Crystal  Symmetry  Case  Method  Remark  Result  lab value
MgSrPO4F  C2/c  -  r2SCAN meta-GGA  without LO-TO splitting  highest zone-center phonon frequency 1049 cm⁻¹  -
indium gallium arsenide (InGa5As6)  Pmm2  -  B3PW91  -  theoretical smallest direct gap 1.259 eV  -
barium hafnium titanium phosphide (Ba3HfTi2P6)  C2/m  -  TM  -  volume 22.8 Å³ per atom  -
ordered CsAcSe0.5S1.5  Pm  -0.8% uniaxial deformation along [100]  HSE06 hybrid DFT  -  theoretical smallest direct gap 3.428 eV  -
Rb2InBi intermetallic  Cmcm  -  HSE06 hybrid DFT  without LO-TO splitting  highest zone-center phonon frequency 111 cm⁻¹  -
BaGaAlSe4  P4/nbm  +0.75% biaxial strain in the (001) plane  r2SCAN meta-GGA  -  lowest optical phonon at the zone centre (negative if imaginary) 35.00 cm⁻¹  -
barium magnesium bismuth fluoride (BaMgBiF)  P4/nmm  (001) plane strained biaxially by +1%  optB88-vdW  -  theoretical band gap 1.23 eV  unstrained BaMgBiF (LaOAgS-type (1111) tetragonal, P4/nmm): band gap 0.9 eV (powder, diffuse reflectance)
CaMg2Ag4 intermetallic  I4/mmm  -  DFT (PBEsol)  -  lowest optical phonon at the zone centre (negative if imaginary) 62.31 cm⁻¹; resistivity from phonons at 300 K (in the basal plane) 7.718 μΩ cm; resistivity from phonons at 300 K (along c) 8.060 μΩ cm; electron-phonon coupling constant λ 0.241; electrons' mean free path at 300 K 17.17 nm  -
InNa2SbIBr5  P1  -  DFT (PBEsol)  -  bulk modulus 16 GPa  -
Ba4SiGeTe4Se4  Pm  -  r2SCAN+rVV10  -  formation energy -1.42 eV per atom  -
MgPt3O8  R-3m  -  rVV10  -  formation energy -0.89 eV per atom  -
CdRhPdZn intermetallic  F-43m  -  r2SCAN meta-GGA  without LO-TO splitting  highest zone-center phonon frequency 198 cm⁻¹  -
ordered Mg0.5Zn0.5S  I-42d  -  PET-OMat-S (machine-learned potential)  -  volume 21.6 Å³ per atom  -
Hg4Cd3Se2Te5  R3m  on the lattice of Hg4Zn3Se2Te5  r2SCAN meta-GGA  -  mean distance to the nearest neighbour 2.688 Å; mean distance from the Cd site to its 4 nearest neighbours 2.705 Å  -
YGa2  Cmcm  on the lattice of ScGa2  DFT (PBEsol)  -  lowest optical phonon at the zone centre (negative if imaginary) 60.78 cm⁻¹  -
HfTi4Mn intermetallic  C2/m  (001) plane strained biaxially by -3.6%  MACE-MPA-0 (machine-learned potential)  -  lowest optical phonon at the zone centre (negative if imaginary) 94.24 cm⁻¹  -
magnesium scandium carbide (MgSc2C)  R-3m  -  vdW-DF  -  theoretical band gap 0.00 eV  -
Sc4AsSe3  Cmmm  -  PET-OMat-S (machine-learned potential)  -  bulk modulus 77 GPa  -
Sc3Hf2ZrRu6  Immm  -  r2SCAN meta-GGA  -  density of states within about 0.4 eV of the Fermi level 0.488 states/eV per atom; highest zone-centre vibration of the computed cell 286.4 cm⁻¹; energy of mixing from ScZrRu2 and ScHfRu2 in the Fm-3m structure -0.041 meV/atom  -
Ti4BN3  R-3m  -  PET-OMAD-S (machine-learned potential)  -  lowest optical phonon at the zone centre (negative if imaginary) 169.6 cm⁻¹  -
In3SbSe2  Immm  external pressure of 0.5 GPa  DFT-LDA  -  volume 25.1 Å³ per atom  -
RuRh2Zn  I-4m2  -  DFT (PBEsol)  doubtful  Drude plasma energy (mean over directions) 5.131 eV; Drude plasma energy (in the basal plane) 5.718 eV  -
ZrAlC  P4/nmm  -  RPA@r2SCAN  -  formation energy -0.62 eV per atom  -
strontium thorium fluoride (SrThF6)  R-3  -  r2SCAN meta-GGA  -  formation energy -4.26 eV per atom  -
LiAu  P4/mmm  3 + 3 superlattice  r2SCAN meta-GGA  -  density of states within about 0.4 eV of the Fermi level 0.254 states/eV per atom  -
ordered W0.4Mo0.6  I4/mmm  -  SevenNet-0 (machine-learned potential)  -  formation energy -0.02 eV per atom  -
Ta2CoIr3 intermetallic  R-3m  -  HSE06 hybrid DFT  doubtful: the cells may be in different spin or electronic states, so their differences needn't come from the stated change  lowest optical phonon at the zone centre (negative if imaginary) -129.1 cm⁻¹  -
TiAl3 intermetallic  Pmmm  in the NiAl3 lattice  HSE06 hybrid DFT  -  theoretical band gap 0.00 eV  unstrained TiAl3 (phase not stated): band gap 0 eV (metallic, no gap)
Ti2RhAl8 intermetallic  P4/mmm  -  DFT (PBEsol)  -  lowest optical phonon at the zone centre (negative if imaginary) 125.1 cm⁻¹; resistivity from phonons at 300 K (in the basal plane) 17.08 μΩ cm; resistivity from phonons at 300 K (along c) 35.82 μΩ cm; electron-phonon coupling constant λ 0.339; electrons' mean free path at 300 K 8.935 nm  -
lanthanum yttrium copper oxide (LaYCu2O6)  R32  -  DFT (PBEsol)  doubtful: the cell and its end members may not have kept one structure  energy of mixing from LaCuO3 and YCuO3 in the R-3c structure 10.18 meV/atom  -
copper cadmium gallium selenide (CuCd2GaSe4)  I-4  (110) plane strained biaxially by -2.4%  DFT (PBEsol)  -  energy relative to the unstrained cell 8.526 meV/atom; mean in-plane stress, positive in tension -2.314 GPa  -
Ga6AsSb5  Pmm2  -  r2SCAN50  -  theoretical smallest direct gap 2.777 eV  -